Computed values

[GLLB-SC] α-cristobalite silica [P41212, no. 92]: calculated smallest direct gap = 9.830 eV; vs lab value: SiO2 (P42/mnm): optical gap = 8.75 eV (single crystal, 290 K, optical absorption threshold)